InAlO3 (R3m), +1% uniaxial strain along [11-20]; PET-OMAD-S (machine-learned potential); strain energy 0.652 meV per atom; uniaxial tensile stress (negative in compression) 1.938 GPa
Cu2Al2SeS3 (Pm); PBEsol; static dielectric constant 6.5
Zr8Pd (I4/mmm); SG4; average DOS within approximately ±0.2 eV of the Fermi level 1.410 states/eV per atom
ordered SnTe0.5S1.5 (R-3m); r²SCAN; mean atomic volume 26.3 A^3/atom
Ga2AlPSb2 (P3m1), biaxial ε_∥ = +1%, (10-10) plane; PET-OMat-S (machine-learned potential); mean atomic volume 27.4 A^3/atom
Hf2NbZn (P4/mmm); LDA; average DOS within approximately ±0.2 eV of the Fermi level 1.031 states/eV per atom; Fermi velocity averaged over the Fermi surface 3.681 10⁵ m/s
Cu2SnBr6 (R-3), pressurized to 2 GPa; rVV10; softest optical mode frequency at q = 0 (negative if unstable) 45.92 1/cm
Y2AlSi2 (Immm), +1% biaxial strain in the (001) plane; PBEsol (remark: without LO-TO splitting); highest phonon wavenumber at q = 0 (without LO–TO splitting) 361 1/cm
SrGa3Al4 (P4/mmm); N12; mean atomic volume 19.4 A^3/atom
HfTiCu4In2 (P4/mmm); PBEsol; average DOS within approximately ±0.2 eV of the Fermi level 0.408 states/eV per atom; VRH shear modulus G 54.45 GPa; VRH-averaged elastic modulus E 144.3 GPa; elastic modulus C11 232.8 GPa; elastic modulus C12 57.27 GPa; elastic modulus C13 121.2 GPa
Zn3Cd2In2S8 (F222); HSEsol; computed lowest direct bandgap 2.324 eV
Pb2SnSSe2 (P-3m1), biaxial ε_∥ = +1%, (10-10) plane; PBEsol; strain energy 1.443 meV per atom; direction-averaged in-plane stress σ_ip (positive for tension) 0.856 GPa
PtAg2Cu3 (P2/m); optB86b-vdW; mean atomic volume 14.1 A^3/atom
delta-AuSn (P63/mmc), +1.2% biaxial strain in the (0001) plane; HSE06 (remark: without LO-TO splitting); highest phonon wavenumber at q = 0 (without LO–TO splitting) 158 1/cm
YAuCu (I4mm); HSE12s; mean atomic volume 19.7 A^3/atom
BaAg2Si2 (I4/mmm), fixed BaAg2Ge2 cell; r²SCAN; average DOS within approximately ±0.2 eV of the Fermi level 0.360 states/eV per atom
B3P2Sb (P3m1), biaxial ε_∥ = +1%, (0001) plane; PBE0; computed lowest direct bandgap 2.914 eV
PtPdSi (F-43m); LDA; mean atomic volume 14.9 A^3/atom
Sc2Au2CuAg (I4/mmm); LDA; computed band gap 0.00 eV
Ga2Al2P3N (R3m); r²SCAN; softest optical mode frequency at q = 0 (negative if unstable) 70.01 1/cm
tetragonal rutile stannic oxide; PBEsol+U; computed lowest direct bandgap 0.919 eV [lab value: band gap = 3.6 eV (bulk)]
ZrTi2Pt3Si3 (P3m1), biaxial ε_∥ = -1%, (0001) plane; PBEsol; strain energy 3.430 meV per atom; direction-averaged in-plane stress σ_ip (positive for tension) -3.205 GPa
In4GaP3As2 (R3m), uniaxially strained by +1.5% along [11-20]; PBEsol; softest optical mode frequency at q = 0 (negative if unstable) 33.02 1/cm
GaAl3N3P (Amm2); LDA; mean atomic volume 12.5 A^3/atom
Ti3SnO8 (P-43m); HSE06; softest optical mode frequency at q = 0 (negative if unstable) -215.7 1/cm
AgReO4 (I41/a); PBEsol; bulk modulus 49 GPa [lab value: bulk modulus = 31 GPa]
tin(IV) sulfide (Fd-3m); optPBE-vdW; softest optical mode frequency at q = 0 (negative if unstable) 60.42 1/cm
Rb3HCl2 (P-3m1); PBEsol; VRH shear modulus G 7.87 GPa; VRH-averaged elastic modulus E 19.92 GPa; elastic modulus C11 23.05 GPa; elastic modulus C12 8.61 GPa; elastic modulus C13 10.51 GPa
MgAg2SnTe4 (I-4); PBEsol (remark: without LO-TO splitting); highest phonon wavenumber at q = 0 (without LO–TO splitting) 245 1/cm
VRuTaO6 (P4_2nm); MACE-MPA-0 (machine-learned potential); mean atomic volume 11.2 A^3/atom
Ca3SiF2 (Cmcm); HSE06; softest optical mode frequency at q = 0 (negative if unstable) 66.72 1/cm
Sr2SnO4 (Cmce), at 2.5 GPa; AM05; computed lowest direct bandgap 3.285 eV [lab value: Sr2SnO4 (Cmce) at ambient pressure: optical gap = 4.6 eV (roughly, at an unstated temperature, by optical absorption)]